Calculated properties

Compound & Symmetry & lab value & Functional & Atomic volume [Å³/atom] \\
\hline
SnVS2 & R-3m & - & DFT (r2SCAN) & 20.6 \\
AcCrOSe2 & C2/m & - & DFT (r2SCAN) & 20.3 \\
SrSn2Te3 & Immm & - & r2SCAN+rVV10 & 33.8 \\
Rb3Sm2TbTe6 & C2/m & - & r2SCAN+rVV10 & 37.6 \\
KInPu2Cl8 & P2/m & - & r2SCAN+U & 33.8 \\
Ag2In8Ga3 & Cmmm & - & DFT (r2SCAN) & 24.0 \\
Zr3Pd4P4 & Pm & - & DFT (r2SCAN) & 16.9 \\
C7H8O & P2_1 & volume 9.56 Å³/atom (210 K, diffraction) & r2SCAN+rVV10 & 8.8 \\
Al2SbAs & P-4m2 & - & r2SCAN+rVV10 & 25.8 \\
Ti3Ir2Ge3 & P-62m & - & DFT (r2SCAN) & 15.9 \\
Ca2Au7Ge & P-4m2 & - & DFT (r2SCAN) & 21.1 \\
RbAgLaCl5 & C2/c & - & r2SCAN+rVV10 & 31.9 \\
BaPdBi & P6_3/mmc & - & r2SCAN+rVV10 & 31.1 \\
NpMoC2 & Pnma & - & DFT (r2SCAN) & 12.8 \\
BaY2Se4 & Cmcm & - & r2SCAN+rVV10 & 28.8 \\
MnPd7Te2 & I4/mmm & - & DFT (r2SCAN) & 17.8 \\
Cu4CrTe4 & I-42m & - & DFT (r2SCAN) & 23.4 \\
La2Pt4Sn3Bi & P-4m2 & - & DFT (r2SCAN) & 23.4 \\
IrPd3As8 & R-3 & - & DFT (r2SCAN) & 18.1 \\
Tl2PbHfS4 & C2/c & volume 25.19 Å³/atom (296 K, diffraction) & r2SCAN+rVV10 & 25.2 \\
NiRu4Ir7 & P-1 & - & DFT (r2SCAN) & 13.7 \\
DyMoO4Cl & C2/m & - & DFT (r2SCAN) & 17.2 \\
La3AuC & P21/m & - & DFT (r2SCAN) & 27.6 \\
Ca2Rh5AgB2 & P4/mbm & - & DFT (r2SCAN) & 14.4 \\